Calculations on SrCaCr2O5 [Pmmm] with PET-OMat-S (machine-learned potential) (remark: not the ground state) yield a volume of 12.9 Å³ per atom. Calculations on CrHf3C2N2 [#99] ((001) in-plane biaxial strain of +1%, no out-of-plane cell relaxation) with PBE yield a mean distance to the nearest neighbour of 2.174 Å, a shortest distance from C to its first shell of neighbours of 2.098 Å and a longest distance from C to its first shell of neighbours of 2.405 Å. With rSCAN, we obtain for Sc2PBr [#123] (at 12 GPa) a density of states within about 0.2 eV of the Fermi level of 1.062 states/eV per atom and a mean Fermi velocity of 2.923 10⁵ m/s. Calculations on a 2D slab of Hf2TiS4Se2 with PW91 (remark: doubtful: it includes the strain energy of another functional's geometry) yield an energy of formation of -1.44 eV per atom. Calculations on Pb5Se3Te2 [C2/m] (-1.6% biaxial strain in the (0001) plane) with PET-OMat-S (machine-learned potential) yield an energy relative to the unstrained cell of 2.776 meV/atom and a mean in-plane stress, positive in tension of -0.884 GPa. Calculations on Zr3NbO8 [#139] (at 6 GPa) with LDA yield a density of states within about 0.4 eV of the Fermi level of 0.329 states/eV per atom. When unstrained ZnAl2O4 (normal spinel, Fd-3m) is measured, the bulk modulus is 202 GPa (powder). With r2SCAN, we obtain for zinc aluminate [#227] (in the unit cell of ZnGa2O4) a bulk modulus of 142 GPa. With PET-OMat-S (machine-learned potential), we obtain for Ni3PtMn3Fe [#115] a shear modulus (Hill average) of 71.54 GPa, a Young's modulus (Hill average) of 175.7 GPa, an elastic constant C11 of 184.9 GPa, an elastic constant C12 of 113.8 GPa, an elastic constant C13 of 64.66 GPa and an elastic constant C33 of 139.5 GPa.